Simulation summary

crystal & space group & system & measured & method & remark & result \\
\hline
α-GaPO4 & P3_121 & (0001) plane strained biaxially by +0.75% & unstrained GaPO4 (P3121): band gap 7.1 eV & HSE06@PBE & - & calculated smallest direct gap 6.421 eV \\
rhombohedral Sb2 Se1 Te2 & R3m & (0001) plane strained biaxially by +0.8% & - & PBE+D3(BJ) & - & lattice constant a 4.227 Å; lattice constant c 28.83 Å; density 6.451 g/cm³; mean distance to the nearest neighbour 2.961 Å; shortest distance from Te to its first shell of neighbours 2.991 Å; longest distance from Te to its first shell of neighbours 3.180 Å \\
CaSO4 & F-43m & +1% uniaxial strain along [111] & - & RPBE & - & calculated band gap 4.75 eV \\
rhombohedral As1 P1 Rb4 Zn1 & R3m & - & - & PBEsol & - & formation energy -0.38 eV per atom \\
trigonal B1 N2 Sc1 & P-3m1 & - & - & rVV10 & - & lowest optical phonon at the zone centre (negative if imaginary) -88.32 cm⁻¹ \\
monoclinic S1 Se7 Ta4 & Cm & - & - & PBEsol & - & density of states within about 0.4 eV of the Fermi level 0.625 states/eV per atom \\
rhombohedral As1 Ga1 In1 P1 & R3m & (0001) plane strained biaxially by -0.5% & - & HSE06@PBE & - & calculated smallest direct gap 0.795 eV \\
α-Ge3N4 & - & - & - & HSE06@PBE & - & calculated smallest direct gap 3.735 eV \\
B1 CdSe & - & - & CdSe (P63mc): longitudinal speed of sound 3.86 km/s (single crystal, 300 K, piezoelectrically active mode), transverse speed of sound 1.54 km/s (single crystal, 300 K, piezoelectrically active shear mode), Debye temperature 181.7 K (at 0 K) & r2SCAN+rVV10 & - & longitudinal speed of sound in a polycrystal 4.141 km/s; transverse speed of sound in a polycrystal 2.211 km/s; elastic Debye temperature 259.5 K \\
Sr2CoGeSi2 & Fmmm & - & - & PBE & - & volume 23.2 Å³ per atom \\
hexagonal Rb3As & - & (0001) plane strained biaxially by +1% & - & PBE & - & lowest optical phonon at the zone centre (negative if imaginary) 33.65 cm⁻¹ \\
Na3Ag3O2I2 & P-4m2 & +1% biaxial strain in the (001) plane & - & PBEsol & doubtful & hole mass (harmonic mean over directions) 1.247 m_e \\
trigonal C2 Mo1 Si1 & P3m1 & under an applied pressure of 16 GPa & - & r2SCAN & - & volume 10.8 Å³ per atom \\
cubic Fe1 Ni1 & Pm-3m & - & Fe1 Ni1 (alloy, Fm-3m): ordered moment 2.6 μB (for Fe, neutron diffuse scattering) & PBEsol & - & density of states within about 0.2 eV of the Fermi level 1.597 states/eV per atom; mean Fermi velocity 2.603 10⁵ m/s; spin polarisation near the Fermi level -79.15 %; largest spin moment on one atom 2.725 μB \\
tetragonal Cd1 O2 Sn1 & P4mm & under an applied pressure of 6 GPa & - & PBE+D3(BJ) & - & lattice constant a 3.922 Å; lattice constant c 3.855 Å; density 7.370 g/cm³; mean distance to the nearest neighbour 2.199 Å; shortest distance from O to its first shell of neighbours 2.183 Å; longest distance from O to its first shell of neighbours 2.245 Å \\
rhombohedral Ba1 O6 Sr1 Ti2 & R3m & (0001) plane strained biaxially by +1% & - & PBEsol+SOC & - & energy relative to the unstrained cell 2.571 meV/atom; mean in-plane stress, positive in tension 3.298 GPa \\
orthorhombic As1 Fe1 Sb1 & Pmn2_1 & - & - & LAK & - & calculated band gap 0.37 eV \\
tetragonal La1 O1 P1 Zn1 & P4/nmm & - & band gap 1.5 eV (approximate) & r2SCAN0 & - & calculated band gap 2.39 eV \\
monoclinic Ge2 S1 Te1 & Pm & - & - & GLLB-SC & - & electron effective mass 0.25 electron masses \\
orthorhombic Pd1 Si1 W1 & Pnma & - & - & MACE-MPA-0 (machine-learned potential) & - & formation energy -0.27 eV per atom \\
Ga1 N1 & - & 2D form & - & PBEsol & - & hole mass (harmonic mean over directions) 1.187 m_e \\
orthorhombic Pb1 Sc2 Si1 & Pmn2_1 & - & - & PET-OMat-S (machine-learned potential) & - & lowest optical phonon at the zone centre (negative if imaginary) 58.72 cm⁻¹ \\
trigonal C1 Ge3 Si2 & P3m1 & (0001) plane strained biaxially by -1.5% & - & PBE & - & density of states within about 0.2 eV of the Fermi level 0.099 states/eV per atom \\
trigonal Co1 Pd3 Se2 Te2 & P3m1 & +2.4% biaxial strain parallel to (0001), zero out-of-plane strain & - & MACE-MPA-0 (machine-learned potential) & - & energy relative to the unstrained cell 13.82 meV/atom; mean in-plane stress, positive in tension 4.447 GPa \\